DFT results

- trigonal ordered CdS0.5Se0.5 (P3m1), under an applied pressure of 2 GPa: PBE+D4 cell volume per atom 26.0 Å³/atom
- KLiNb2O6 (R32): MS2 cell volume per atom 12.0 Å³/atom
- monoclinic Ge6SSe3Te2 (Cm): DFT (PBEsol) cell volume per atom 23.0 Å³/atom
- orthorhombic Ba2O6SnTi (Pmm2): SevenNet-l3i5 (machine-learned potential) cell volume per atom 14.0 Å³/atom
- orthorhombic Fe2O4Pt (Imma): PBE+U cell volume per atom 12.0 Å³/atom
- InTe (Fm-3m), at 1 GPa: AM05 cell volume per atom 29.1 Å³/atom [experimental value: InTe (Fm-3m) at ambient pressure: volume 29.22 Å³/atom (diffraction)]
- trigonal AgCuNi (P3m1): PET-OMat-S (machine-learned potential) cell volume per atom 13.5 Å³/atom
- cubic Ba2LaNbO6 (Fm-3m): LAK cell volume per atom 17.0 Å³/atom [experimental value: Ba2LaNbO6 (C2/m): volume 16.10 Å³/atom (diffraction)]
- orthorhombic O8Si2SnTi (Pmmn): SevenNet-0 (machine-learned potential) cell volume per atom 9.8 Å³/atom
- tetragonal CoCu2Ti (P4mm): DFT (PBEsol) cell volume per atom 12.1 Å³/atom
- orthorhombic MoO9W2 (Cmmm): PET-MAD-S 1.6 (machine-learned potential) cell volume per atom 14.9 Å³/atom
- triclinic AgF6Sn (P-1), (001)-plane biaxial strain: +3%: SevenNet-l3i5 (machine-learned potential) (remark: doubtful: it relaxed to a cell whose proportions differ from the given one's by over 8%) cell volume per atom 17.0 Å³/atom [experimental value: unstrained AgF6Sn (P-1): volume 14.73 Å³/atom (diffraction)]
- orthorhombic BiHf2KO6 (Amm2), (100)-plane biaxial strain: -0.75%: PET-OMat-S (machine-learned potential) cell volume per atom 14.2 Å³/atom
- trigonal AgAl3Cu (P3m1): DFT (PBEsol) cell volume per atom 16.0 Å³/atom
- ReSTe (F-43m): PET-OMat-S+D3(BJ) (machine-learned potential) cell volume per atom 20.9 Å³/atom [experimental value: volume 21.11 Å³/atom (296 K, diffraction)]
- tetragonal BaS6SnTi2 (P4/mmm), under an applied pressure of 0.5 GPa: PET-OMat-S (machine-learned potential) cell volume per atom 21.9 Å³/atom